DFT results

We ran PBEsol on AlVO4 in I41/amd (remark: without LO-TO splitting) and found that its ω_max(Γ) is 977 1/cm.
When Ge2Sb4SeTe7 in Pm (+2.25% shear strain between [010] and [001]) is calculated with evGW@r2SCAN (remark: doubtful), the theoretical smallest direct gap is 0.418 eV.
We ran PBEsol+DMFT on VPt2Se6 in P-3m1 (on the lattice of VPt2S6) and found that its largest screened d-shell local moment in the paramagnetic phase is 1.076 μB, its max. d-shell μ_inst is 2.090 μB and its quasiparticle mass renormalisation is 1.766.
We ran mBEEF on Ca3Cu3Ga6Sn2Si in C2 (at 3 GPa) and found that its theoretical band-gap energy is 0.00 eV.
When IrSbSe in P21/c is calculated with PET-MAD-S 1.6 (machine-learned potential), the frequency of the lowest Γ-point optical mode (negative values denote imaginary frequencies) is 89.06 1/cm.
We ran HSE06 on ordered Cd0.8Zn0.2Se in I-4 and found that its theoretical smallest direct gap is 1.618 eV and its hole effective mass mh* harmonically averaged over directions is 0.266 mₑ.
When Ti4CrMoNi2 in P4/mmm is calculated with r2SCAN+rVV10, the enthalpy of formation is -0.20 eV per atom.
When LuCuO2 in R-3m is calculated with LDA, the volume is 13.9 Å3/atom.
When TiTaIrCo5 in Pmm2 is calculated with PBEsol, the enthalpy of formation is -0.36 eV per atom.
We ran LDA on Cs2InCrCl6 in Fm-3m (remark: not the ground state) and found that its electron effective mass is 0.45 mₑ.
When ZnSnP14 in Pnma (+3% uniaxial strain along [010]) is calculated with LAK, the theoretical smallest direct gap is 1.591 eV. In the lab, unstrained ZnSnP14 (Pnma) shows a band gap of 1.6 eV.
We ran PET-OMat-S (machine-learned potential) on BaLa2Se3 in P-3m1 (remark: without LO-TO splitting) and found that its ω_max(Γ) is 170 1/cm.
We ran rev-vdW-DF2 on Sc2Bi2Sb2S9 in Cm and found that its volume is 24.0 Å3/atom.
When BeZnTe2 in Pna21 is calculated with HSE06, the theoretical band-gap energy is 2.75 eV.
We ran PBEsol on Sr2PtLi in R3m and found that its DOS within ~0.2 eV of EF is 0.662 states/eV per atom.
When Bi2Se3 in C2/m is calculated with HSE06+D3, the shortest bond length from Bi to its first coordination sphere is 2.703 Å and the first-shell Bi bond distance (max.) is 3.062 Å.